DFT results

crystal & symmetry & system & theory & remark & result & lab value \\
\hline
Si2GeC & P-4m2 & - & LDA & doubtful: it includes the strain energy of another functional's geometry & E$_{mix}$ (ref. SiC and SiGe, both F$\bar{4}$3m) 413.5 meV per atom & - \\
S1 Sb2 Se1 Te1 & R3m & freestanding sheet, 3-layer slab & LDA & - & energy of cleavage 0.29 J/m^2 & - \\
ordered Si$_{0.375}$Ge$_{0.625}$ & P3m1 & Ge-site P (site 3 of 5), 5% P doping & r2SCAN+rVV10 & doubtful & total magnetic moment per cell 0.000 μB; maximum site-projected spin moment 0.000 μB & - \\
Te & - & thin (001)-oriented layer, ~10 Å thick & PBE+SOC & - & work function φ 4.41 eV & - \\
B3 AlP & - & (1 1 0) surface plane, thickness t = 11.6 Å & rSCAN & - & conduction band minimum below the vacuum level 4.51 eV & - \\
orthorhombic CoTe$_2$ & - & (0 1 0) surface plane, thickness t = 9.4 Å & PBE & - & surface energy per unit area 0.39 J/m^2 & - \\
BaTe$_3$ (barium telluride) & P$\bar{4}$2$_1$m & (1 0 0) surface plane, thickness t = 4.0 Å & HSE06 & - & theoretical lowest direct bandgap 1.678 eV & - \\
ordered Sn$_{0.2}$Si$_{0.8}$C & I$\bar{4}$m2 & neutral C vacancy (site 1 of 3), 50-atom supercell & r2SCAN & - & total magnetic moment per cell 2 μB; maximum site-projected spin moment 0.072 μB & - \\
Mg$_2$CdZnO$_4$ (magnesium cadmium zinc oxide) & P3m1 & (11$\bar{2}$0) surface plane, thickness t = 5.0 Å & PBEsol & - & theoretical E$_g$ 1.84 eV & - \\
ordered Ge$_{0.5}$Si$_{0.5}$O$_2$ & P2$_1$/c & (0 1 0) surface plane, thickness t = 8.7 Å & PBEsol & - & conduction band minimum below the vacuum level 5.64 eV & - \\
Mn-Fe-Ni compound MnFe$_2$Ni & P4/mmm & - & LDA & doubtful & electronic DOS in a window of about ±0.2 eV centered on the Fermi energy 1.194 states/eV per atom; mean magnitude of the group velocity on the Fermi surface 2.966 10⁵ m/s; degree of spin polarisation around E$_F$ 0.93 %; maximum site-projected spin moment 1.484 μB; Hill-averaged shear modulus G$_H$ 141.9 GPa; polycrystalline Young's modulus (Hill) 360.4 GPa & - \\
VNbS$_4$ (vanadium niobium sulfide) & Cmmm & - & PET-OMAD-S (machine-learned potential) & - & formation energy -0.90 eV/atom & - \\
PbCdTe2 & R3m & sheet, 2 layers & r2SCAN & doubtful & ionisation energy 5.25 eV & - \\
Ba2TiPbO6 & Fm-3m & neutral O vacancy, 30-atom cell & PBE & - & theoretical largest E$_g$ near the Fermi energy 1.022 eV; theoretical HOMO-LUMO energy gap ΔE$_{HL}$ 1.022 eV & - \\
ilmenite-type NbLiO$_3$ & R$\bar{3}$ & - & PBEsol & - & a-axis lattice constant 5.193 Å; lattice constant c 14.16 Å; density ρ 4.456 g cm⁻³; average nearest-neighbor distance 1.936 Å; minimum interatomic distance 1.887 Å & a = 5.212, c = 14.356 Å (powder, Powder X-ray Rietveld refinement); NbLiO3 (trigonal 3m, R3c): density 4.64 g/cm³ (single crystal) \\
GdInN$_2$ (gadolinium indium nitride) & R$\bar{3}$m & (11$\bar{2}$0) surface plane, thickness t = 3.5 Å & r2SCAN & - & surface energy per unit area 1.48 J/m^2 & - \\
GaS (gallium sulfide) & - & isolated sheet & LDA & - & ionisation energy 6.30 eV & - \\
ordered Na$_{0.5}$Li$_{0.5}$O$_2$ & P2/m & - & PBEsol & - & formation energy -0.87 eV/atom & - \\
Rh$_2$LaB$_2$C & I4/mmm & (1 0 0) surface plane, thickness t = 3.9 Å & PBEsol & - & work function φ 3.84 eV & - \\
ordered Sn$_{0.25}$Ge$_{0.75}$ & R3m & Ge-site In (next to 1 Ge and 3 Sn), substitution level 1/21 & PBEsol & doubtful: it includes the strain energy of another functional's geometry & energy of substitution 0.76 eV & - \\
ordered Mg$_{0.5}$Zn$_{0.5}$O & P3m1 & O-site N (site 6 of 6), substitution level 1/18 & PBEsol & doubtful: the moment doesn't fit the electron count, so bands are partly filled on this k-mesh & total magnetic moment per cell 0.751 μB; maximum site-projected spin moment 0.231 μB & - \\
WSeS & P$\bar{3}$m1 & - & PBE+D3(BJ) & - & a-axis lattice constant 3.214 Å; lattice constant c 24.94 Å & - \\
Ru2FeSn & Fm-3m & (110) surface, 4.3 Å film & r2SCAN & doubtful: it includes the strain energy of another functional's geometry & surface energy per unit area 1.94 J/m^2 & - \\
ordered In$_{0.5}$Ga$_{1.5}$O$_3$ & Cm & neutral O vacancy (site 2 of 6), 30-atom supercell, referenced to the pure elements & MACE-MPA-0 (machine-learned potential) & - & ΔE$_f$ 4.55 eV & - \\